DFT results

With DFT (LDA), we obtain for Cs2AgCoF6 in Fm-3m a net magnetization of 0.3 μB per atom. With mBJ, we obtain for Al3PAs2 in P3m1 (at the lattice parameters of Ga3PAs2) a harmonic average of the effective mass of holes over crystal directions of 0.348 m_0. Calculations on ScNbFe4 in F-43m with SevenNet-0 (machine-learned potential) yield a min. optical phonon freq. at Γ (imag. as negative) of 104.8 1/cm. Calculations on Sr3Mn2O8 in R-3m with DFT-PBEsol yield a cell volume per atom of 13 Å3/atom. With PET-MAD-S 1.6 (machine-learned potential), we obtain for CdSc2S4 in I-4 a polycrystalline shear modulus in the Voigt-Reuss-Hill approximation of 10.02 GPa, a Hill-averaged Young's modulus of 26.75 GPa, an elastic modulus C11 of 32.94 GPa, an elastic modulus C12 of 23.36 GPa, an elastic modulus C13 of 23.79 GPa and an elastic modulus C33 of 35.51 GPa. Calculations on NiFe in Pm-3m with DFT (r2SCAN) yield a net magnetization of 1.9 μB per atom. Measurements on Fe0.5Ni0.5 (alloy, Fm-3m) find a saturation moment per atom of 1.56 μB (single crystal, 300 K, disordered, volume magnetization). With MACE-MPA-0 (machine-learned potential), we obtain for HfTi4Al2N7 in R3m a B0 of 235 GPa. With DFT (LDA), we obtain for CdSnS2 in R3m (+1.5% [1-100] uniaxial strain) a harmonic average of the effective mass of holes over crystal directions of 0.221 m_0, a strain-induced change in total energy of 0.629 meV atom⁻¹ and a σ_uniaxial (tensile > 0) of 0.530 GPa. Calculations on Cd3MnAs2I2 in P3m1 (AFM, alternating (10-10) planes) with DFT-PBEsol yield a net magnetization of 0.0 μB per atom. With PW91, we obtain for Mg2Pb in Fm-3m (-3% uniaxial strain along [001]) a calculated band gap of 0.0 eV. Calculations on SnSiGe2 in P3m1 (P3m1 atomic arrangement with 17% mixed pairs) with DFT-PBE yield an E − E(P3m1 order, 33% unlike pairs) of -0.584 meV atom⁻¹. With MACE-MPA-0+D3(BJ) (machine-learned potential), we obtain for In8P3As5 in P2 a heat of formation of -0.2 eV atom⁻¹. Calculations on TiSiO4 in P2 (-1.5% biaxial strain in the (100) plane) with DFT (LDA) yield a calculated band gap of 4.0 eV. Calculations on Bi2O2S in I4/mmm with DFT-PBEsol yield a B0 of 93 GPa. Calculations on cubic LaAlO3 with DFT-PBEsol (remark: doubtful) yield a harmonic average of the effective mass of holes over crystal directions of 0.882 m_0. With DFT-PBE, we obtain for AlB2-type ScB2 in P6/mmm a cell volume per atom of 10 Å3/atom. When it is measured, the volume is 10.08 Å³/atom (diffraction). With SevenNet-0 (machine-learned potential), we obtain for Cd3O2Se in P-3m1 a cell volume per atom of 16 Å3/atom. With DFT-PBEsol, we obtain for Pb6ZnSe7 in R-3m (+1.2% uniaxial strain along [0001]) a lattice parameter along the a axis of 4.206 Å, a length of lattice vector c of 73.67 Å, a calculated density of 8.216 g/cm^3, a mean distance to the closest neighbouring atom of 2.975 Å, a smallest first-neighbour distance of zinc of 2.763 Å and a distance from Zn to its farthest first-shell neighbor of 2.763 Å. With DFT-PBE, we obtain for TeMoN3F3 in Cm a calculated band gap of 0.4 eV. With DFT (r2SCAN), we obtain for LaBiFe2O6 in R32 a net magnetization of 0.9 μB per atom. Calculations on Pb2AlTaO6 in Fm-3m with DFT-PBE yield a harmonic average of the effective mass of holes over crystal directions of 0.464 m_0, a polycrystalline shear modulus in the Voigt-Reuss-Hill approximation of 88.71 GPa, a Hill-averaged Young's modulus of 227.0 GPa, an elastic modulus C11 of 261.1 GPa and an elastic modulus C12 of 127.0 GPa. Calculations on Hf2Ag in I4/mmm with DFT (LDA) yield a min. optical phonon freq. at Γ (imag. as negative) of 111.4 1/cm. With DFT-PBEsol, we obtain for K6NI3 in Fm-3m a cell volume per atom of 42 Å3/atom. Calculations on Sc2CO in R3m with hybrid DFT (HSE06) yield a calculated lowest direct bandgap of 1.890 eV. Calculations on TaTiGe2Si2 in F222 with MACE-MPA-0 (machine-learned potential) (remark: without LO-TO splitting) yield a highest phonon wavenumber at q = 0 (without LO–TO splitting) of 327 1/cm. Calculations on CdCl2 in R-3m with MACE-MPA-0+D3(BJ) (machine-learned potential) yield a min. optical phonon freq. at Γ (imag. as negative) of 120.3 1/cm. With DFT-PBEsol, we obtain for Sr2HfTiO6 in Amm2 a Debye temperature (elastic) of 514.6 K. With DFT-PBE, we obtain for MgCoO2 in R-3m a DOS near EF (about ±0.2 eV) of 0.695 states/eV per atom, an average electron speed at the Fermi level of 1.174 10⁵ m/s, an electron spin polarization in an energy window around EF of -100 % and a largest atomic spin magnetic moment of 2.572 Bohr magnetons. Calculations on Ag2Te in I4/mmm with MACE-MPA-0 (machine-learned potential) yield a heat of formation of -0.1 eV atom⁻¹. Measurements on Ag2Te (P21/c) find a formation enthalpy of -37.2 kJ/mol (298 K). Calculations on FeB-type TiSi in Pnma (+1% [010] uniaxial strain) with DFT-PBEsol (remark: without LO-TO splitting) yield a highest phonon wavenumber at q = 0 (without LO–TO splitting) of 457 1/cm. Calculations on Al4SeS3 in P-3m1 (P-3m1 atomic arrangement with 17% mixed pairs) with DFT (r2SCAN) yield a harmonic average of the effective mass of holes over crystal directions of 0.576 m_0. Calculations on cubic perovskite PbSnO3 in Pm-3m with DFT (r2SCAN) (remark: without LO-TO splitting) yield a highest phonon wavenumber at q = 0 (without LO–TO splitting) of 692 1/cm.